{"formula": "ZnAl2SnN4", "sg": "P-42m, no. 111", "xc": "r2SCAN", "volume [Å³/atom]": 11.8}
{"formula": "CsZnInAs2", "sg": "Pnma", "xc": "HSE06+D3", "volume [Å³/atom]": 25.6}
{"formula": "CdGeSe3", "sg": "C222, no. 21", "xc": "r2SCAN+rVV10", "volume [Å³/atom]": 27.2}
{"formula": "Ba3NiC6", "sg": "P6_3/m, no. 176", "xc": "r2SCAN", "volume [Å³/atom]": 23.0}
{"formula": "YNiSb", "sg": "P6_3mc, no. 186", "xc": "r2SCAN", "volume [Å³/atom]": 21.0, "measured": "YNiSb (F-43m): volume 20.96 Å³/atom (diffraction)"}
{"formula": "TmZr3", "sg": "P6_3/mmc, no. 194", "xc": "r2SCAN", "volume [Å³/atom]": 24.8}
{"formula": "Ca3ThTl2Pb6", "sg": "P-3m1, no. 164", "xc": "r2SCAN+rVV10", "volume [Å³/atom]": 30.8}
{"formula": "Ba3La2Ge2S4", "sg": "R-3m", "xc": "r2SCAN+rVV10", "volume [Å³/atom]": 28.1}
{"formula": "cubic cesium potassium antimonide", "xc": "r2SCAN+rVV10", "volume [Å³/atom]": 39.0}
{"formula": "LuBiTi2O7", "sg": "Ima2, no. 46", "xc": "r2SCAN+U", "volume [Å³/atom]": 12.2}
{"formula": "Ti2SnO6", "sg": "P-31m", "xc": "HSE06", "volume [Å³/atom]": 10.7}
{"formula": "BaMgZnP2", "sg": "P3m1, no. 156", "xc": "r2SCANh", "volume [Å³/atom]": 23.6}
{"formula": "Sr3SnI2", "sg": "Immm", "xc": "r2SCAN+rVV10", "volume [Å³/atom]": 39.8}
{"formula": "Cd2GeSiAs4", "sg": "I-4, no. 82", "xc": "HSE06+D3", "volume [Å³/atom]": 23.6}
{"formula": "CsLiBe2I3BrCl2", "sg": "P1, no. 1", "xc": "r2SCAN+rVV10", "volume [Å³/atom]": 30.5}
{"formula": "Fe2CoRh", "sg": "P4/mmm, no. 123", "xc": "r2SCAN", "volume [Å³/atom]": 12.4}